First-principles data

In3Ga2Al3P8 (space group Cm), +0.75% biaxial strain in the (001) plane; r2SCAN meta-GGA; a: 26.25 Å; lattice constant b: 4.004 Å; length of lattice vector c: 6.868 Å; mass per unit volume: 3.753 g/cm³; mean distance to the closest neighbouring atom: 2.400 Å; minimum distance from Al to its nearest neighbors: 2.354 Å
CdInO4Sc (space group R3m, #160), +2.4% (0001) biaxial strain; DFT (PBEsol); lattice strain Δd/d_0 of the (0001) planes: -2.029 %
Cs2N2SZn3 (space group P6/mmm, #191); DFT-LDA; m_e*: 0.27 m_0
Mg2SbTe2 (space group P6_3/mmc, #194); r2SCAN+D4; atomic volume: 28.3 Å³/atom
Sn2HfTiO6 (space group I4mm); mBJ; m_h* (harmonic average over directions): 0.571 m_0
AlFeLa2O6 (space group P4/mmm, #123); DFT-LDA (remark: doubtful: it includes the strain energy of another functional's geometry); formation enthalpy: -3.17 eV/atom
PbPt3S4 (space group Pmmm, #47); PET-OMAD-S (machine-learned potential) (remark: without LO-TO splitting); ω_max(Γ): 443 cm^-1
Cu2Sc (space group I4/mmm, #139), +0.8% (001) biaxial strain; PET-MAD-S 1.6 (machine-learned potential); atomic volume: 15.1 Å³/atom
Mg4SSeTe2 (space group P3m1, #156); DFT (PBE); formation enthalpy: -1.07 eV/atom
Cu2GaO4Sc (space group P-3m1, #164); DFT (PBE); lowest zone-center optical phonon frequency (negative if imaginary): 50.11 cm^-1; mean electronic dielectric constant ε_∞: 5.904; zero-frequency electronic refractive index (directional average): 2.430
In5Sn (space group C2/m), -1.5% biaxial strain in the (010) plane; DFT (PBEsol); density of states within about 0.2 eV of the Fermi energy: 0.456 states/eV per atom; strain energy per atom: 1.884 meV per atom; mean in-plane stress (negative in compression): -0.598 GPa
FeCoO2 (space group P3m1), +1.5% uniaxial strain along [0001]; MACE-MPA-0 (machine-learned potential); strain energy per atom: 1.658 meV per atom; uniaxial normal stress (compression negative): 3.389 GPa
6H-SiC (space group P63mc), started as P63mc; DFT (PBE) (remark: doubtful: it includes the strain energy of another functional's geometry); total energy with respect to the P3m1 structure: -0.29 meV per atom
Cd2MgO6Zn3 (space group Cm, #8); DFT (PBE); minimum distance from Cd to its nearest neighbors: 2.199 Å; longest Cd–X distance (X = first-shell neighbor): 2.238 Å
half-Heusler BiPtY, -3% (111) biaxial strain; HSE06 hybrid DFT; calculated band-gap energy: 0.00 eV
CdS4Zn3 (space group P-43m, #215); r2SCAN0; calculated band-gap energy: 4.04 eV; vs expt.: Cd0.25Zn0.75S (alloy, P63mc): band gap 3.2 eV (film, optical absorption)
TaW (space group P2/m), +1% uniaxial strain along [100]; WC; density of states within about 0.2 eV of the Fermi energy: 0.748 states/eV per atom
Sr2MnO4 (space group I4/mmm), +1% uniaxial strain along [110]; DFT (PBEsol); net magnetic moment μ: 0.00 Bohr magnetons per atom
AuSc2Sn (space group F-43m, #216); DFT (PBEsol); calculated band-gap energy: 0.00 eV
Ga2InN3 (space group I-4m2, #119), +2% [001] uniaxial strain; DFT (PBEsol); m_h* (harmonic average over directions): 0.194 m_0; strain energy per atom: 2.157 meV per atom; uniaxial normal stress (compression negative): 2.875 GPa
CoFe6Mn (space group P4/mmm, #123), -1% (001) biaxial strain; DFT (PBE); density of states within about 0.2 eV of the Fermi energy: 0.848 states/eV per atom; near-E_F spin polarization: 27.16 %; max. atomic spin moment m_s: 2.326 μ_B; strain energy per atom: 1.816 meV per atom; mean in-plane stress (negative in compression): -2.547 GPa
PdS2SnTe2 (space group P2/m, #10); r2SCAN meta-GGA; formation enthalpy: -0.25 eV/atom
MoW7 (space group C2/m, #12), +2.4% (001) biaxial strain; EAM (force field); strain energy per atom: 29.83 meV per atom; mean in-plane stress (negative in compression): 12.16 GPa
SSe3W2, freestanding sheet; GFN1-xTB (tight binding); m_h* (harmonic average over directions): 0.774 m_0